Measurements on AlP (F-43m) find a Debye temperature of 687 K (300 K). Calculations on zinc blende AlP in F-43m with OFR2 yield a longitudinal sound velocity of 8.03 km/s, a speed of sound (shear) of 4.54 km/s and a T_Debye of 546 K. When Sm (R-3m) is measured, the ordered moment is 0.1 μB (rhombohedral, for Sm). Calculations on rhombohedral Sm with r2SCAN+D4 (remark: 4f moments left out) yield a local spin moment on Sm of 0.21 μ_B. Experimentally, MoSi2 (I4/mmm) has a bulk modulus of 191.8 GPa (tetragonal, about 95% dense, 5.991 g/cc). Calculations on C11b MoSi₂ with r2SCAN+D4 yield a K_0 of 225 GPa. In the lab, CsO2 (I4/mmm) shows a = 4.459, c = 7.332 Å (290 K, time-of-flight neutron powder diffraction). Calculations on tetragonal CsO₂ in I4/mmm with DFT (LDA) yield a unit cell dimension a of 4.203 Å and a cell length c of 6.989 Å. Experiment gives FeSe2 (Pnnm) a formation enthalpy of -108.7 kJ/mol (298 K). Calculations on marcasite-type FeSe2 in Pnnm with LAK yield a ΔH_f of -0.24 eV per atom. In experiments on Fe2Mo3O8 (P63mc), the band gap is 1.0 eV (polar hexagonal A2Mo3O8 (kamiokite type), single crystal, optical transmittance). Calculations on hexagonal Fe₂Mo₃O₈ in P6₃mc with PBE0 yield a computed energy band gap of 2.83 eV. When B3Ca4O10Pr (Cm) is measured, the volume is 13.05 Å³/atom (296 K, diffraction). Calculations on monoclinic B₃Ca₄O₁₀Pr in Cm with HSEsol yield a V/N of 12.5 Å³ per atom. As measured, O4SiZr (I41/amd) has a bulk modulus of 225 GPa (zircon). Calculations on tetragonal O₄SiZr in I4₁/amd with r2SCAN0 yield a K_0 of 241 GPa. Experimentally, SnS2 (P-3m1) has a bulk modulus of 29 GPa (berndtite, single crystal, linear P-V fit to 5 GPa, static compression). With HSEsol, we obtain for 2H-SnS2 in P-3m1 a K_0 of 24 GPa. Experimentally, LiO3Ta (R3c) has a volume of 10.56 Å³/atom (diffraction). With PBE0, we obtain for LiNbO3-type LiO₃Ta a V/N of 10.5 Å³ per atom. With r2SCAN+rVV10, corrected for spin-orbit coupling, we obtain for KV2O4(IO3)3 in Ima2 a ΔH_f of -1.30 eV per atom. As measured, CuMg2 (Fddd) has a formation enthalpy of -29 kJ/mol (by calorimetry). Calculations on orthorhombic CuMg₂ in Fddd with OFR2 yield a ΔH_f of -0.08 eV per atom.